First-principles data

Calculations on Ti2Ni2Ga (Cmmm, #65) with vdW-DF3-opt2 yield a theoretical energy band gap of 0.00 eV.
With PBEsol+D3, we obtain for rock-salt MgSe (shear strain of +5.4% between the [110] and [001] directions) a theoretical energy band gap of 1.50 eV. Experimentally, unstrained MgSe (zinc blende, F-43m) has a band gap of 4.05 eV (300 K).
With revM11, we obtain for BaLiN (I4mm, #107) a theoretical energy band gap of 6.22 eV.
Calculations on Cu3Ag (I4/mmm, #139) with TM yield a theoretical energy band gap of 0.00 eV.
With MN12-SX, we obtain for VNbO5 (P4/nmm, #129) a theoretical energy band gap of 3.31 eV.
With GW (G0W0 from r²SCAN), we obtain for CoSnF6 (R-3, #148) a theoretical energy band gap of 4.74 eV.
With DFT-r2SCAN, we obtain for GaAl5N5P (R3, #146) a theoretical energy band gap of 2.73 eV.
With DFT (LDA), we obtain for AgCuBi2Se4 (I-4, #82) (at p = 4 GPa) a theoretical energy band gap of 0.19 eV.
With DFT (LDA), we obtain for 1T-SnSe2 (P-3m1) (+2.25% shear strain between [11-20] and [0001]) a theoretical energy band gap of 0.17 eV. Measurements on unstrained SnSe2 (P-3m1) find a band gap of 1.2 eV (300 K, optical absorption).
Calculations on t-ZrO2 with WC yield a theoretical energy band gap of 3.99 eV. In experiments on it, the band gap is 5.8 eV (tetragonal).
Calculations on Mg3In (P63/mmc, #194) with HISS yield a theoretical energy band gap of 0.00 eV. In experiments on Mg3In (AuCu3 type, Pm-3m), the band gap is 0 eV (a metal, no gap).
Calculations on WN2 (Fd-3m) with DD-r²SCANH yield a theoretical energy band gap of 1.32 eV.
Calculations on monoclinic RbCN with PBE0 yield a theoretical energy band gap of 7.78 eV.
Calculations on TiPd7 (Fm-3m, #225) (ε_biax = +3% in the (001) plane) with SCAN+rVV10 yield a theoretical energy band gap of 0.00 eV.
Calculations on PbCdSTe (Cm) (on the lattice of PbGeSTe) with vdW-DF3-opt2 yield a theoretical energy band gap of 0.00 eV.
Calculations on CuPt-ordered Ga0.5Al0.5As (R3m, #160) with HSE12s yield a theoretical energy band gap of 1.84 eV.
With HISS+SOC, we obtain for Li2LaBiTe4 (P2/m, #10) a theoretical energy band gap of 1.25 eV.
With DFT-HSE06, we obtain for ScAuAg (I4mm, #107) (+1% [110] uniaxial strain) a theoretical energy band gap of 0.00 eV.
With r²SCAN+SOC, we obtain for MgSc3Pt2 (P4/mmm) a theoretical energy band gap of 0.00 eV.
Calculations on YScNi4Ga2 (P-6m2, #187) with DFT-HSE06 yield a theoretical energy band gap of 0.00 eV.
Calculations on TiPtZn (P4/nmm, #129) with N12 yield a theoretical energy band gap of 0.00 eV.
Calculations on LiZrIrSn (F-43m) with DD-PBE0 yield a theoretical energy band gap of 1.83 eV.
With BEEF-vdW, we obtain for hexagonal Pd2Ge a theoretical energy band gap of 0.00 eV.
With HSEsol, we obtain for Ti3NbNi2 (P4/mmm, #123) a theoretical energy band gap of 0.00 eV.
With r²SCAN+D3(BJ), we obtain for Ti2SnAsTe2 (P-4m2, #115) a theoretical energy band gap of 0.00 eV.
Calculations on Ti6O (P-31m, #162) (+2% [11-20] uniaxial strain) with PBEsol+DMFT yield a theoretical energy band gap of 0.00 eV.
Calculations on Ti3N4 (R-3m, #166) with DFT-HSE06 yield a theoretical energy band gap of 0.57 eV. As measured, Ti3N4 (phase not stated) has an optical gap of 0.93 eV.
Calculations on CsKRbLaI6 (R3) with DFT-HSE06 yield a theoretical energy band gap of 4.77 eV.
With PBEsol+D3(BJ), we obtain for ordered Hg0.25Zn0.75S0.5Se0.5 (Amm2, #38) a theoretical energy band gap of 0.51 eV.
With HISS+SOC, we obtain for Na2HfTeO6 (R-3, #148) a theoretical energy band gap of 6.25 eV.
With DFT-HSE06, we obtain for ScNi6P4 (P-6m2) a theoretical energy band gap of 0.00 eV.
Calculations on C54 TiGe2 (Fddd) (+1% biaxial strain in the (100) plane) with DFT-HSE06 yield a theoretical energy band gap of 0.00 eV. Experiment gives unstrained TiGe2 (Fddd) a band gap of 0 eV (metallic, no gap).